Calculated properties

DFT (PBEsol) run on cesium rubidium manganese oxide CsRb2MnO4 [I-4], using the CsRb2ReO4 cell parameters finished: net magnetization = 0.25 μB/atom
rVV10 run on copper molybdenum bromide Cu2MoBr6 [R-3], (0001) in-plane biaxial strain of -2.4% finished: net magnetization = 0.22 μB/atom
DFT (PBEsol) run on Mn-Ir compound MnIr5 [P2/m] (remark: doubtful: it relaxed to a cell whose proportions differ from the given one's by over 8%) finished: net magnetization = 0.28 μB/atom
DFT-LDA run on Hf-Fe compound HfFe5 [F-43m], uniaxial strain ∥ [110]: +1.2% finished: net magnetization = 1.71 μB/atom
HSE06 hybrid DFT run on Mo-Co-Ni compound Mo2Co3Ni [P-6m2] finished: net magnetization = 1.09 μB/atom
AM05 run on isoferroplatinum (FePt3), uniaxial strain ∥ [110]: -1.5% (remark: not the ground state) finished: net magnetization = 1.07 μB/atom; vs experiment: unstrained FePt3 (disordered fcc, Fm-3m): saturation moment per atom = 1 μB (disordered by cold working, low temperature)
r2SCAN meta-GGA run on Fe-Al compound Fe7Al2 [P-3m1], external pressure of 6 GPa finished: net magnetization = 1.87 μB/atom
r2SCAN meta-GGA run on zirconium iron oxide ZrFe5O3 [P31m], using the ZrTi5O3 cell parameters finished: net magnetization = 1.74 μB/atom
DFT (PBEsol) run on L12 Fe3Ga, applied [001]–[110] shear of +1.5% finished: net magnetization = 1.71 μB/atom
DFT (PBEsol) run on europium polonide (EuPo) [Fm-3m] finished: net magnetization = 3.49 μB/atom
DFT-LDA run on Mn2Fe3 [Fmmm] finished: net magnetization = 1.69 μB/atom
DFT (PBEsol) run on FeB-type MnB [Pnma], +2% biaxial strain in the (100) plane, other dimensions held finished: net magnetization = 0.91 μB/atom; vs experiment: unstrained MnB (orthorhombic FeB-type, Pnma): saturation moment per atom = 0.915 μB (ceramic, 5 K, SQUID magnetic hysteresis)
r²SCAN+D3(BJ) run on alpha-O [C2/m], at 1.5 GPa finished: net magnetization = 1.00 μB/atom
LC-ωPBE run on iron tetrafluoride (FeF4) [Cmmm], +1.5% strain along the [100] axis, no transverse cell relaxation (remark: not the ground state) finished: net magnetization = 0.00 μB/atom
r2SCAN meta-GGA run on Sc2CoAg [P4/mmm] (remark: doubtful) finished: net magnetization = 0.17 μB/atom
DFT (PBEsol) run on RbCeS2 [R-3m], -1.2% uniaxial strain along [1-100] finished: net magnetization = 0.25 μB/atom